Calculated properties

tetragonal PbTiO3 in P4mm by r2SCAN meta-GGA -> calculated E_g^dir 3.22 eV
CuFeSe2 in #111 by B3LYP -> heat of formation -0.49 eV/atom
SrHI3O9 in #14 by r2SCAN+rVV10, corrected for spin-orbit coupling -> heat of formation -0.96 eV/atom
BaHo2CuO5 in #62 by PBE0 -> mean atomic volume 13.5 Å3/atom [observed: volume 13.67 Å³/atom (diffraction)]